First-principles data

We ran WC on tritin tetranitride (Sn3N4) (#220) (remark: doubtful: the gap is so narrow that the bands may be inverted) and found that its electron band mass is 0.09 m0.
When a two-dimensional structure of SnHfS2Se2 is calculated with LDA, the theoretical bandgap energy is 0.00 eV.
When YIr5 (P6/mmm) is calculated with MACE-MPA-0 (machine-learned potential), the bulk modulus is 239 GPa.
We ran LDA on a two-dimensional structure of copper dibromide (CuBr2) (remark: without LO-TO splitting) and found that its ω_max(Γ) is 180 1/cm.
When Hg2AsBr (#160) (lattice parameters set to Hg2AsCl values) is calculated with PBEsol, the average nearest-neighbor distance is 2.622 Å and the mean Br-site bond distance (CN = 4) is 2.932 Å.
We ran PBEsol on Cu2CdSnO4 (#164) (-1% [1-100] uniaxial strain) (remark: doubtful) and found that its average DOS within approximately ±0.2 eV of the Fermi level is 0.421 states/eV per atom and its strain energy per atom is 0.467 meV/atom.
When titanium orthosilicate (TiSiO4) (#3) (biaxial ε_∥ = -3%, (100) plane) is calculated with PBEsol, the strain energy per atom is 5.357 meV/atom and the mean biaxial stress (tension positive) is -1.484 GPa.
We ran r²SCAN on Si7C (#215) and found that its average DOS within approximately ±0.2 eV of the Fermi level is 0.035 states/eV per atom, its polycrystalline shear modulus in the Voigt-Reuss-Hill approximation is 82.81 GPa, its Hill-averaged Young's modulus is 199.8 GPa, its elastic stiffness c11 is 198.4 GPa, its elastic stiffness c12 is 70.94 GPa and its elastic stiffness c44 is 98.65 GPa.
We ran PBEsol on InAlN2 (#156) (+3% [0001] uniaxial strain) and found that its average transverse strain is -0.740 %.
We ran PBE on W2SSe3 (P3m1) and found that its theoretical E_g^dir is 1.244 eV.
We ran PBEsol on NiSiN2 (P3m1) and found that its crystallographic density D_x is 4.898 g cm⁻³, its average nearest-neighbor distance is 1.778 Å, its a-axis length is 2.898 Å, its c-axis lattice parameter is 5.350 Å and its mean Ni-site bond distance (CN = 4) is 1.942 Å.
When cerium(IV) oxide (CeO2) (#141) is calculated with PBEsol (remark: without LO-TO splitting), the ω_max(Γ) is 474 1/cm. Measurements on CeO2 (cubic fluorite, Fm-3m) find a highest zone-centre phonon of 462 cm⁻¹ (powder, Raman spectroscopy).
When Sr2MoCrO6 (P4/mmm) (-1% biaxial strain in the (001) plane) is calculated with PET-OMat-S (machine-learned potential) (remark: not the ground state), the average volume per atom is 12.5 Å³/atom.
We ran PET-OMat-S (machine-learned potential) on PtPdSi2 (#11) (biaxial ε_∥ = -2%, (010) plane) and found that its strain energy per atom is 7.734 meV/atom and its mean biaxial stress (tension positive) is -4.095 GPa.
When trilithium arsenide (Li3As) (#225) is calculated with PET-OMat-S (machine-learned potential), the bulk modulus is 39 GPa.
When 2H-tungsten(IV) selenide (applied [1-100]–[0001] shear of +1.5%) is calculated with PBE+D3(BJ) (remark: without LO-TO splitting), the ω_max(Γ) is 306 1/cm. When unstrained WSe2 (P63/mmc) is measured, the highest zone-centre phonon is 310 cm⁻¹ (resonant Raman scattering).
When C15 MgCu2 is calculated with PBE, the average volume per atom is 14.5 Å³/atom. In experiments on it, the volume is 14.42 Å³/atom (diffraction).
We ran LDA on WSTe (#160) and found that its average volume per atom is 20.2 Å³/atom.
We ran PBEsol on Au2In3Sb (#160) (biaxial ε_∥ = -2.25%, (0001) plane) (remark: doubtful) and found that its strain energy per atom is 5.188 meV/atom.
When Ti8C5 (#166) (biaxial ε_∥ = -0.5%, (11-20) plane) is calculated with r2SCAN+D3(BJ)-ATM, the average DOS within approximately ±0.4 eV of the Fermi level is 0.466 states/eV per atom, the strain energy per atom is 0.755 meV/atom and the mean biaxial stress (tension positive) is -2.042 GPa.
We ran PBEsol on gallium mononitride (GaN) (#166) and found that its elastic stiffness c33 is 424.7 GPa, its elastic stiffness c44 is 61.51 GPa, its VRH Poisson's ratio is 0.242, its longitudinal acoustic velocity (polycrystalline average) is 6.861 km s⁻¹, its isotropic aggregate V_S is 4.002 km s⁻¹ and its elastic Debye temperature θ_D is 579.4 K. When GaN (P63mc) is measured, the Poisson's ratio is 0.255 (isotropic average of measured elastic constants), the transverse speed of sound is 4.44 km/s (from the single-crystal elastic constants) and the Debye temperature is 608 K. When GaN (wurtzite, P63mc) is measured, the longitudinal speed of sound is 8 km/s.
We ran PBEsol on Cr2GaC MAX phase (P63/mmc) (+3% uniaxial strain along [1-100], other dimensions held) (remark: doubtful) and found that its strain energy per atom is 9.410 meV/atom.
We ran PET-MAD-S 1.6 (machine-learned potential) on zinc-blende tin monocarbide and found that its relative energy E_rel (reference: R3m structure) is 0.11 meV/atom.
When BaPbFeBiO6 (#216) (AFM, alternating (111) planes) is calculated with PBEsol (remark: doubtful: the cells may differ in a second way, such as a distortion that only some of them made, so their differences needn't come from the stated change), the average volume per atom is 14.1 Å³/atom.
When AlB5N4Sb2 (P3m1) is calculated with MACE-MPA-0 (machine-learned potential) (remark: doubtful: it includes the strain energy of another functional's geometry), the ΔH_f is 0.28 eV per atom.
When Al2GaP2As (#8) is calculated with PBE, the theoretical bandgap energy is 1.31 eV.
We ran rev-vdW-DF2 on SnHfO3 (#148) (biaxial ε_∥ = -4.5%, (0001) plane) and found that its theoretical E_g^dir is 3.161 eV.
We ran PBE+D3(BJ) on ScTaSe2Te2 (#187) and found that its ΔH_f is -0.72 eV per atom.
When Ti2NbVSi4 (#47) (biaxial ε_∥ = -1.5%, (001) plane) is calculated with PBE, the longest Si bond length in the first coordination shell is 2.943 Å and the (001) out-of-plane strain is 1.693 %.
We ran PBEsol on CaMoO3 (#63) (biaxial ε_∥ = -3%, (001) plane) (remark: doubtful) and found that its strain energy per atom is 24.81 meV/atom.
We ran vdW-DF-cx on CoIr (P-3m1) and found that its net magnetic moment μ is 0.79 μB per atom.
When a two-dimensional structure of V2MoReS8 (uniaxial strain of +4.5% in the sheet plane, transverse to the shortest primitive vector) is calculated with PBE, the WF is 5.80 eV.